GLLB-SC predicts that InLiRbCsH6 (space group P3m1) (+1.6% isotropic strain within the (0001) plane) has a calculated minimum vertical band gap of 4.018 eV.
LDA (VWN) predicts that BiLaCa2O6 (space group R-3) has a calculated minimum vertical band gap of 2.751 eV.
GW (G0W0@HSE06) gives ZrAs2O6F2 (space group P-3m1) (at 4 GPa) a calculated minimum vertical band gap of 7.055 eV.
HISS predicts that Al4PAs3 (space group P3m1) has a calculated minimum vertical band gap of 2.981 eV.
HSE06 gives Cd2MgSeTe2 (space group Cm) (under 2 GPa) a calculated minimum vertical band gap of 2.055 eV.
r²SCAN50 gives CdHgBeSe3 (space group Imm2) a calculated minimum vertical band gap of 3.671 eV.
LDA gives BiSbAlS4Br (space group Cm) ((001) biaxial strain, ε∥ = -2.4%, ε⊥ = 0) a calculated minimum vertical band gap of 1.474 eV.
TASK predicts that GaAl5Sb6 (space group C222) has a calculated minimum vertical band gap of 1.774 eV.
GW (G0W0@r²SCAN) predicts that BiMgK (space group P4/nmm) (under 2 GPa) has a calculated minimum vertical band gap of 1.599 eV. In the lab, BiMgK (P4/nmm) at ambient pressure shows a band gap of 0.02 eV (single crystal, 5.2 K, scanning tunnelling spectroscopy).
DSH predicts that Mo2SrBaO8 (space group Pm) has a calculated minimum vertical band gap of 7.646 eV. Experimentally, Mo2SrBaO8 (alloy, I41/a) has a band gap of 4.71 eV (nanostructure, UV-visible absorption).
r²SCAN+D3(BJ) predicts that InHBr2 (space group P63/mmc) has a calculated minimum vertical band gap of 1.627 eV.
HSE06 predicts that MgAl2SnO6 (space group R3) (+1.5% biaxial strain in the (0001) plane) has a calculated minimum vertical band gap of 4.988 eV.
HSE06 gives Mg2SeTe (space group P3m1) ((0001) biaxial strain, ε∥ = -1.5%, ε⊥ = 0) a calculated minimum vertical band gap of 2.655 eV.
SCAN predicts that GaAl2B2N5 (space group Imm2) has a calculated minimum vertical band gap of 3.477 eV.
HSE06 predicts that WCaO4 (space group I41/a) (under 3 GPa) has a calculated minimum vertical band gap of 5.806 eV.
HSE06+D3 predicts that Mo2SSe2Te (space group Pm) has a calculated minimum vertical band gap of 1.819 eV.
PBE0 gives SnCdPb2Te4 (space group R-3m) a calculated minimum vertical band gap of 1.451 eV.
HSE06 gives InB4NAs4 (space group R3m) (+1.2% biaxial strain in the (10-10) plane) a calculated minimum vertical band gap of 0.814 eV, an energy difference ΔE with respect to the unstrained lattice of 4.230 meV atom⁻¹ and an average in-plane stress (σxx + σyy)/2 (tensile > 0) of 3.928 GPa.
LDA predicts that Al2GaIn2As5 (space group I-4m2) has a calculated minimum vertical band gap of 0.308 eV.
HSE06 predicts that Hg3MgTe4 (space group Amm2) has a calculated minimum vertical band gap of 0.522 eV.
HSE06 gives HgCd4S3Se2 (space group Imm2) a calculated minimum vertical band gap of 1.403 eV.
PBE0 predicts that ZrS2 (space group R-3m) ((0001) biaxial strain, ε∥ = +2%, ε⊥ = 0) has a calculated minimum vertical band gap of 3.021 eV.
LDA gives AlZn2AuTe4 (space group I-42m) a calculated minimum vertical band gap of 0.583 eV.
evGW@r²SCAN gives SnO2 (space group Pnma) a calculated minimum vertical band gap of 3.480 eV. In experiments on SnO2 (P42/mnm), the band gap is 3.6 eV (bulk).